DFT results

Ti2CuGa (I4/mmm) / DFT-LDA / near-Fermi-level density of states (DOS, window half-width ≈ 0.2 eV) 1.092 states/eV per atom / mean Fermi velocity ⟨vF⟩ 3.187 10⁵ m/s
orthorhombic strontium monosilicide (SrSi) (Cmcm, No. 63) / GGA-PBEsol / EPC constant λ 0.220 / mean free path of electrons at 300 K 9.202 nm
orthorhombic HfTiGe₂Si₂ (F222, No. 22) / GGA-PBEsol / lattice constant a 4.993 Å / cell parameter along the b axis 8.541 Å / lattice parameter c 8.787 Å / density ρ 7.582 g cm⁻³ / average nearest-neighbor distance 2.615 Å
rock-salt niobium carbide (Fm3̄m, No. 225) / DFT-LDA (remark: doubtful: it includes the strain energy of another functional's geometry) / E_form -0.65 eV per atom; vs experimental value: formation enthalpy -134.9 kJ/mol (298 K)
zinc telluride (ZnTe), uniaxial strain ε = +2% along [111] / HSE06@PBE / theoretical band-gap energy 2.07 eV; vs experimental value: unstrained ZnTe (cubic, F-43m): band gap 2.26 eV (300 K)
gallium arsenide (GaAs), at 4 GPa / GGA-PBEsol / GH 44.79 GPa / Hill-averaged Young's modulus 114.7 GPa / C11 127.1 GPa / C12 66.68 GPa / C44 58.35 GPa; vs experimental value: GaAs (F-43m) at ambient pressure: shear modulus 46.6 GPa, Young's modulus 117 GPa, C11 118.8 GPa (single crystal, 300 K); GaAs (cubic, F-43m) at ambient pressure: C12 53.5 GPa (single crystal, 298 K); GaAs (zinc blende, F-43m) at ambient pressure: C44 59.4 GPa (300 K)
TiAlRu2 (P4/mmm) / TPSS (remark: doubtful: it includes the strain energy of another functional's geometry) / E_form -0.76 eV per atom
BN (P-6m2), -3% biaxial strain in the (0001) plane / rev-vdW-DF2 / lattice constant a 2.437 Å / density ρ 2.462 g cm⁻³ / average nearest-neighbor distance 1.407 Å / d_min(B–first shell) 1.407 Å / maximum first-shell B–neighbour separation r_max 1.407 Å / ε⊥ (normal to the (0001) plane) -0.108 %; vs experimental value: unstrained BN (cubic, F-43m): density 3.5 g/cm³ (298 K); unstrained BN (α-BN, graphite type, P-6m2): a = 2.504, c = 6.674 Å
hexagonal-diamond germanium (P6₃/mmc, No. 194), at 1.5 GPa / PET-OMAD-S (machine-learned potential) / bulk modulus 75 GPa; vs experimental value: Ge (diamond, Fd-3m) at ambient pressure: bulk modulus 77.2 GPa (298 K)
trigonal InAlP₂ (P3m1, No. 156) / PBE0@PBE / theoretical minimum vertical band gap 3.059 eV; vs experimental value: Al0.5In0.5P (alloy, F-43m): smallest direct gap 2.61 eV (film, 6e+17 carriers per cm³, p-type cladding layer in laser structure, photoreflectance)
tetragonal TiNb₂Al (P4/mmm, No. 123) / GGA-PBEsol / (ρλ)_avg over directions 9.587 10⁻¹⁶ Ω m² / ρ0λ within the basal plane 8.976 10⁻¹⁶ Ω m² / out-of-plane (c-axis) ρλ product 11.10 10⁻¹⁶ Ω m² / Hill-averaged Poisson ratio 0.375
epsilon-ZrH2 (I4/mmm) / r²SCAN / room-temperature resistivity 14.6 μΩ·cm
fluorite-type AuGa₂, under biaxial strain of -1.5% in the (001) plane / r²SCAN / ρph(300 K) in the ab plane 10.31 μΩ·cm / e-ph resistivity at 300 K (I ∥ c) 9.541 μΩ·cm / EPC constant λ 0.568 / mean free path of electrons at 300 K 11.23 nm; vs experimental value: unstrained AuGa2 (Fm-3m): resistivity 13 μΩ cm (295 K, quoted from Jan et al.), resistivity 12.9 μΩ cm (293 K, quoted from Jan and Pearson); unstrained AuGa2 (fluorite, Fm-3m): electron–phonon coupling constant 0.442 (single crystal, by McMillan's formula, from measured Tc, assuming mu* = 0.1)
tetragonal palladium oxide / SCAN / mean atomic volume 12.4 Å³ per atom; vs experimental value: volume 12.23 Å³/atom (diffraction)
fluorite-type NbH2 (Fm-3m) / r²SCAN / room-temperature resistivity 13.2 μΩ·cm
D022 NbPd₃ / GGA-PBEsol / ρ0λ within the basal plane 11.78 10⁻¹⁶ Ω m² / out-of-plane (c-axis) ρλ product 18.35 10⁻¹⁶ Ω m²